Simulation summary

When NiIn2 (P-3m1) is calculated with PET-OMat-S (machine-learned potential) (remark: without LO-TO splitting), the maximum zone-center phonon frequency (no LO-TO splitting) is 201 cm-1.
We ran EAM (force field) on cubic Ag2Pb (No. 225) (remark: without LO-TO splitting) and found that its maximum zone-center phonon frequency (no LO-TO splitting) is 117 cm-1.
When orthorhombic NbIrCoNi (No. 47) is calculated with PBEsol (remark: without LO-TO splitting), the maximum zone-center phonon frequency (no LO-TO splitting) is 255 cm-1.
When monoclinic SnGe2SiO8 (No. 10) is calculated with PBEsol (remark: without LO-TO splitting), the maximum zone-center phonon frequency (no LO-TO splitting) is 845 cm-1.
We ran GFN1-xTB (tight binding) on trigonal GeSi3 (No. 156) (under biaxial strain of +3% in the (0001) plane) (remark: without LO-TO splitting) and found that its maximum zone-center phonon frequency (no LO-TO splitting) is 392 cm-1. Experimentally, Si0.75Ge0.25 (diamond-type random alloy, Fd-3m) has a highest zone-centre phonon of 502 cm⁻¹ (film, 300 K, Raman scattering).
We ran SevenNet-0 (machine-learned potential) on trigonal IrCo2Si6 (No. 164) (remark: without LO-TO splitting) and found that its maximum zone-center phonon frequency (no LO-TO splitting) is 389 cm-1.
We ran LDA on trigonal InAlAsSb (No. 156) (under biaxial strain of +1.5% in the (10-10) plane) (remark: without LO-TO splitting) and found that its maximum zone-center phonon frequency (no LO-TO splitting) is 338 cm-1.
When B2 nickel monoaluminide (No. 221) (uniaxially strained by -2% along [111]) is calculated with PBE (remark: without LO-TO splitting), the maximum zone-center phonon frequency (no LO-TO splitting) is 325 cm-1.
We ran PBE on B20 cobalt monosilicide (No. 198) (uniaxially strained by +1% along [001]) (remark: without LO-TO splitting) and found that its maximum zone-center phonon frequency (no LO-TO splitting) is 423 cm-1. When unstrained CoSi (B20 cubic, P213) is measured, the highest zone-centre phonon is 423.4 cm⁻¹ (single crystal, 40 K, inelastic neutron scattering).
When pyrochlore indium germanate (under 1.5 GPa pressure) is calculated with PBEsol (remark: without LO-TO splitting), the maximum zone-center phonon frequency (no LO-TO splitting) is 790 cm-1.
We ran SevenNet-l3i5 (machine-learned potential) on hexagonal Fe2AsBr (No. 187) (remark: without LO-TO splitting) and found that its maximum zone-center phonon frequency (no LO-TO splitting) is 324 cm-1.
We ran MACE-MPA-0 (machine-learned potential) on a nanosheet of indium monosulfide (remark: without LO-TO splitting) and found that its maximum zone-center phonon frequency (no LO-TO splitting) is 283 cm-1.